Q: What does r2SCAN+rVV10 give for the (0001) surface of CsSbO3 [R-3]?
A: The IP is 3.8 eV.

Task: estimate the HSE06 result for BaMg₂O₃ [Immm].
Answer: computed energy gap 4.7 eV

Q: What does r2SCAN+rVV10 give for ZnBe₃Te₄ [I4̄2m]?
A: The modulus of rigidity (G) is 37 GPa and the Young's modulus is 92 GPa.

Q: What does r2SCAN give for YPd5Te [P4/mmm]?
A: The net magnetic moment μ is 0.0 μB/atom.

Task: estimate the r2SCAN result for Sc₂Hf₃N₄ [Immm].
Answer: B0 215 GPa

Q: What does r2SCAN give for the (10-13) surface of LaScPd2Ge2 [P-3m1]?
A: The surface energy σ is 1.3 J/m2.

Task: estimate the r2SCAN+U result for the (10-11) surface of LaFe3(BO3)4 [R32].
Answer: H₂O adsorption energy at a metal or metalloid cation site -1.24 eV, NH₃ adsorption energy at a metal or metalloid cation site -1.51 eV and ΔΔE_ads(H₂O − NH₃) at a metal/metalloid ion site 0.27 eV

Task: estimate the PBEsol result for Ti₇SiN₈ [Fm3̄m].
Answer: volume per atom 9 Å³ per atom

Task: estimate the r2SCAN+U result for CrVO4-type VPO₄ [Cmcm].
Answer: highest magnetic moment on any atom 1.52 μB, spontaneous magnetization 0.00 T and E(lowest non-FM order) − E(FM) -22 meV per magnetic atom
In experiments on VPO4 (Cmcm), the ordered moment is 0.8 μB (for V, 2 K, neutron powder diffraction).

Q: What does r2SCAN give for Zr₂Mo₃Co [P6₃/mmc]?
A: The net magnetic moment μ is 0.0 μB/atom.

Task: estimate the r2SCAN result for Hf₂ReCu (311) [Fm3̄m].
Answer: surface energy σ 2.5 J/m2

Task: estimate the r2SCAN result for Sr₇Zr(BO₃)₆ [R3̄].
Answer: formation energy -3.1 eV per atom